{"formula": "MgGaRhO4", "sg": "P4_122", "case": "at T = 600 K", "xc": "r²SCAN", "κL [W/(m·K)]": 13, "monoisotopic lattice thermal conductivity [W/(m·K)]": 13, "lattice contribution to the thermal conductivity with 100 nm grains [W/(m·K)]": 6.9, "thermal diffusivity due to phonons [mm²/s]": 3.8, "volumetric heat capacity at constant volume [MJ/(m³ K)]": 3.54, "heat-capacity-weighted anharmonic linewidth-to-frequency ratio in percent": 2.0}
{"formula": "SrSi7P10", "sg": "P1", "xc": "r²SCAN", "highest lattice vibrational frequency [cm⁻¹]": 540, "frequency of the uppermost LO branch as q → 0 [cm⁻¹]": 537, "average phonon frequency ⟨ω⟩ [cm⁻¹]": 302, "Debye temperature from the mean phonon frequency [K]": 579, "widest gap in the phonon density of states [cm⁻¹]": 29, "vibrational zero-point energy [meV atom⁻¹]": 56.1}
{"formula": "double perovskite Ba2ErSbO6", "case": "at T = 300 K", "xc": "r²SCAN", "κL [W/(m·K)]": 5.4, "monoisotopic lattice thermal conductivity [W/(m·K)]": 5.5, "lattice contribution to the thermal conductivity with 100 nm grains [W/(m·K)]": 4.2, "thermal diffusivity due to phonons [mm²/s]": 2.4, "volumetric heat capacity at constant volume [MJ/(m³ K)]": 2.30, "heat-capacity-weighted anharmonic linewidth-to-frequency ratio in percent": 2.0}
{"formula": "BaZnOTe", "sg": "P6_3mc", "case": "conduction-band electrons", "xc": "r2SCAN with spin–orbit coupling", "peak thermoelectric power factor per relaxation time at 300 K for a thermopower magnitude of 100 μV/K or more [×10¹⁰ W/(m K² s)]": 5.8, "peak thermoelectric power factor per relaxation time at 600 K for a thermopower magnitude of 100 μV/K or more [×10¹⁰ W/(m K² s)]": 32}
{"formula": "beta-MoGe2", "sg": "I4/mmm", "case": "holes", "xc": "HSE06 with spin–orbit coupling", "thermoelectric power at 300 K and a carrier density of 1e+18 cm⁻³ [μV/K]": 2, "thermoelectric power at 300 K and a carrier density of 1e+19 cm⁻³ [μV/K]": 2, "thermoelectric power at 300 K and a carrier density of 1e+20 cm⁻³ [μV/K]": 3, "thermoelectric power at 300 K and a carrier density of 1e+21 cm⁻³ [μV/K]": 5}
{"formula": "Cu2CdSiSe2S2", "sg": "C2", "case": "conduction-band electrons", "xc": "r2SCAN with spin–orbit coupling", "(PF/τ)_max (300 K) [×10¹⁰ W/(m K² s)]": 1.6, "(PF/τ)_max (600 K) [×10¹⁰ W/(m K² s)]": 4.3, "(PF/τ)_max (900 K) [×10¹⁰ W/(m K² s)]": 12}
{"formula": "Ca4As2Se", "sg": "Fd-3m", "xc": "r2SCAN+rVV10", "highest lattice vibrational frequency [cm⁻¹]": 260, "frequency of the uppermost LO branch as q → 0 [cm⁻¹]": 260, "average phonon frequency ⟨ω⟩ [cm⁻¹]": 155, "Debye temperature from the mean phonon frequency [K]": 297, "widest gap in the phonon density of states [cm⁻¹]": 0, "vibrational zero-point energy [meV atom⁻¹]": 28.8}
{"formula": "LiMgAlF6", "sg": "P321", "xc": "r²SCAN", "high-frequency dielectric constant ε∞": 1.97, "lattice contribution to the static dielectric constant": 3.68, "refractive index n": 1.40, "n_max − n_min": 0.007, "R (below Eg)": 0.028, "electronic polarisability [Å³ per formula unit]": 5.21}
{"formula": "Ba3Bi2O8", "sg": "R-3m", "case": "conduction-band electrons", "xc": "HSE06 with spin–orbit coupling", "thermoelectric power at 300 K and a carrier density of 1e+18 cm⁻³ [μV/K]": -372, "thermoelectric power at 300 K and a carrier density of 1e+19 cm⁻³ [μV/K]": -185, "thermoelectric power at 300 K and a carrier density of 1e+20 cm⁻³ [μV/K]": -56}
{"formula": "InAlSb2", "sg": "R3m", "xc": "r2SCAN+rVV10 and r2SCAN", "wavenumber of the most intense Raman band [cm⁻¹]": 186, "area percentage of the strongest Raman peak": 28, "Raman scattering efficiency of the most intense mode [×10⁻⁹ per cm per sr]": 2700, "spectrally integrated Raman efficiency (all bands) [×10⁻⁹ per cm per sr]": 9500, "isotropic average of the electronic dielectric tensor": 12.01}
{"formula": "molybdenum antimonide (Mo3Sb7)", "sg": "Im-3m", "xc": "r²SCAN", "EPC constant λ": 1.24, "share of the total EPC constant due to the three lowest-frequency phonon branches [%]": 28, "superconducting transition temperature [K]": 10, "superconducting critical temperature Tc (anisotropic calculation) [K]": 11, "McMillan Tc [K]": 10, "Tc (Allen-Dynes) [K]": 11, "measured": "electron–phonon coupling constant = 0.57 (polycrystal, by McMillan's formula, McMillan equation), superconducting temperature = 2.2 K (Ir3Ge7 type)"}
{"formula": "AgAlSiSe4", "sg": "I-4", "case": "at T = 600 K", "xc": "r2SCAN+rVV10", "3rd-order/2nd-order force ratio in percent for thermal displacements with classical statistics": 25, "% of heat-carrying phonon scattering from 4ph processes": 23, "wave-like tunneling share of κL in percent": 13}
{"formula": "wurtz-stannite AgCd2GaS4", "case": "p-type conduction", "xc": "r2SCAN with spin–orbit coupling", "peak thermoelectric power factor per relaxation time at 300 K for a thermopower magnitude of 100 μV/K or more [×10¹⁰ W/(m K² s)]": 7.7}
{"formula": "RbSmS2", "sg": "R-3m", "xc": "r2SCAN+rVV10", "highest lattice vibrational frequency [cm⁻¹]": 289, "frequency of the uppermost LO branch as q → 0 [cm⁻¹]": 289, "average phonon frequency ⟨ω⟩ [cm⁻¹]": 156, "Debye temperature from the mean phonon frequency [K]": 298, "widest gap in the phonon density of states [cm⁻¹]": 24, "vibrational zero-point energy [meV atom⁻¹]": 28.9}
{"formula": "Ba3Rh2MoO9", "sg": "P63/mmc", "case": "at 300 K", "xc": "r²SCAN", "a-axis phonon thermal conductivity κph [W/(m·K)]": 4.2, "lattice contribution to the b-axis thermal conductivity [W/(m·K)]": 4.2, "lattice thermal conductivity along [001] [W/(m·K)]": 4.6}
{"formula": "Sr2CaBi2", "sg": "P-3m1", "case": "conduction-band electrons", "xc": "r2SCAN with spin–orbit coupling", "remark": "The undoped crystal's own electrons and holes change the coefficient by 10 μV/K or more up to 10¹⁸ per cm³ at 600 K and up to 10¹⁹ at 900 K, and the second set's often at heavier doping and lower temperature too. Those values hang on the gap, and on giving electrons and holes the same relaxation time. r2SCAN usually makes a gap too narrow. HSE06 gives these bands a gap of 0.32 eV", "thermoelectric power at 300 K and a carrier density of 1e+18 cm⁻³ [μV/K]": -234, "thermoelectric power at 300 K and a carrier density of 1e+19 cm⁻³ [μV/K]": -120, "thermoelectric power at 300 K and a carrier density of 1e+20 cm⁻³ [μV/K]": -78}